We ran GGA-PBE on ordered W0.5Mo0.5SSe in P-6m2 and found that its theoretical smallest direct gap is 0.708 eV. Experimentally, W0.5Mo0.5SSe (alloy, P63/mmc) has an optical gap of 1.74 eV (nanostructure, UV-Vis absorbance).
We ran RPBE on ordered Zr1.5Ti0.5O3Se in Pm (pressurized to 12 GPa) and found that its theoretical smallest direct gap is 1.230 eV.
When Ga7PAs6 in R3m (-3.6% biaxial strain in the (0001) plane) is calculated with PBE+D3(BJ), the theoretical smallest direct gap is 0.600 eV.
We ran HSEsol on ordered Sn0.5Ge2.5N4 in Pm and found that its theoretical smallest direct gap is 3.023 eV.
When ordered Hf0.5Zr0.5O2 in P-4m2 (biaxial ε_∥ = +2%, (001) plane) is calculated with HSE06@PBE, the theoretical smallest direct gap is 5.984 eV.
We ran SCAN on AlBNAs in P-6m2 (biaxial ε_∥ = +1%, (0001) plane) and found that its theoretical smallest direct gap is 1.072 eV.
We ran GW (G0W0 from PBE) on Ge2Ga2O5 in P-3m1 (pressurized to 0.5 GPa) and found that its theoretical smallest direct gap is 1.413 eV.
We ran SCAN on ordered In0.5GaAl0.5O3 in R3 (+1% [1-100] uniaxial strain, lateral dimensions fixed) and found that its theoretical smallest direct gap is 3.404 eV.
We ran LDA on Cd5S3Te2 in I-4m2 and found that its theoretical smallest direct gap is 0.167 eV.
We ran GW (G0W0 from PBE) on monoclinic NaOH in P21/m (+1.6% uniaxial strain along [001]) and found that its theoretical smallest direct gap is 5.613 eV.
When ordered Sc0.5Ga0.5N in R-3m is calculated with r²SCAN, the theoretical smallest direct gap is 1.683 eV.
When 2H-SnS2 in P-3m1 (biaxial ε_∥ = +1.6%, (0001) plane) is calculated with GW (G0W0 from LDA), the theoretical smallest direct gap is 2.120 eV. Experimentally, unstrained SnS2 (CdI2 type, P-3m1) has a smallest direct gap of 2.88 eV (single crystal, forbidden direct transitions, optical absorption).